First-principles data

melilite-type MnEu$_2$Si$_2$O$_7$ was studied in PBE+U, where its largest spin moment on one atom equals 6.730 μB. In experiments on it, the ordered moment is 7.3 μB (for Eu, 3 K, neutron powder diffraction).
cubic perovskite barium titanate (under biaxial strain of -3% in the (110) plane) was studied in GLLB-SC, where its theoretical band gap equals 3.56 eV. In experiments on unstrained BaTiO3 (Pm-3m), the band gap is 3.41 eV (thermal gap from high-temperature equilibrium conductivity (above 600 C), conductivity minimum vs PO2).
Within PBE, VNb (Cmmm, orthorhombic) (under biaxial strain of -1.2% in the (010) plane) is found to have a lowest optical phonon at the zone centre (negative if imaginary) of 137.0 cm⁻¹.
Within PBE+D3(BJ), Hf3TiTe8 (P2/m) (-1.5% biaxial strain in the (001) plane) is found to have a longest distance from Ti to its first shell of neighbours of 2.780 Å and a strain normal to the (001) plane of 0.756 %.
Within PBEsol, fcc aluminum is found to have an elastic constant C44 of 38.78 GPa. Measurements on it find a C44 of 28.2 GPa (fcc, 298 K).
BiIn$_3$Ni$_8$ (P$\bar{6}$m2, hexagonal) (P = 3 GPa) was studied in PBE, where its volume equals 14.2 Å³/atom.
Within B3LYP, ordered W$_{0.75}$Mo$_{0.25}$S$_2$ (P$\bar{6}$m2, hexagonal) is found to have a theoretical smallest direct gap of 2.498 eV. Experimentally, W0.75Mo0.25S2 (alloy, P63/mmc) has an optical gap of 1.9 eV (1 layer, reflectance contrast at room temperature).
Within r2SCAN, AgLuS$_2$ (I4$_1$/amd, tetragonal) (under biaxial strain of -0.8% in the (100) plane) is found to have a volume of 20.8 Å³/atom.
Within PBEsol, Pd$_2$RhIr (C2/m, monoclinic) is found to have a density of states within about 0.2 eV of the Fermi level of 1.459 states/eV per atom and a mean Fermi velocity of 3.431 10⁵ m/s.
Within r2SCAN+D4, Li$_4$PH (I4$_1$/a, tetragonal) (remark: without LO-TO splitting) is found to have a highest zone-center phonon of 911 cm-1.
Within PBEsol, In3BN4 (Pm) (remark: doubtful: the gap is so narrow that the bands may be crossed or inverted) is found to have a theoretical smallest direct gap of 0.055 eV.
Within B3LYP, AuNaTe (P6$_3$/mmc, hexagonal) (uniaxially strained by +1% along [0001]) is found to have a theoretical smallest direct gap of 0.581 eV.